Calculated properties

When monoclinic AgBS$_2$ (C2/c) (-2% biaxial strain in the (001) plane) is calculated with r2SCAN+D3(BJ) (remark: doubtful: it relaxed to a cell whose proportions differ from the given one's by over 8%; without LO-TO splitting), the highest zone-center phonon is 810 cm-1.
We ran vdW-DF3-opt1 on alpha-nitrogen (Pa$\bar{3}$) (at 3 GPa) (remark: without LO-TO splitting) and found that its highest zone-center phonon is 2384 cm-1. Experimentally, N2 (Pa-3) at ambient pressure has a highest zone-centre phonon of 2328 cm⁻¹ (Raman).
We ran MACE-MPA-0 (machine-learned potential) on hexagonal Hf$_4$CuC$_2$S (P$\bar{6}$m2) (remark: without LO-TO splitting) and found that its highest zone-center phonon is 425 cm-1.
We ran DFT-PBEsol on layered hexagonal MgMoN$_2$ (remark: without LO-TO splitting) and found that its highest zone-center phonon is 780 cm-1.
We ran optPBE-vdW on rhombohedral KHSe (R3m) (remark: without LO-TO splitting) and found that its highest zone-center phonon is 2239 cm-1.
We ran hybrid DFT (HSE06) on monoclinic Cd$_4$S$_3$Te (Cm) (-1% uniaxial strain along [100]) (remark: without LO-TO splitting) and found that its highest zone-center phonon is 280 cm-1.
We ran DFT-PBEsol on trigonal Cu$_2$ZrAs$_2$ (P$\bar{3}$m1) (remark: without LO-TO splitting) and found that its highest zone-center phonon is 247 cm-1.
When triclinic SnPb$_2$O$_4$ (P1) (+1.5% biaxial strain in the (001) plane) is calculated with r2SCAN+rVV10 (remark: without LO-TO splitting), the highest zone-center phonon is 665 cm-1.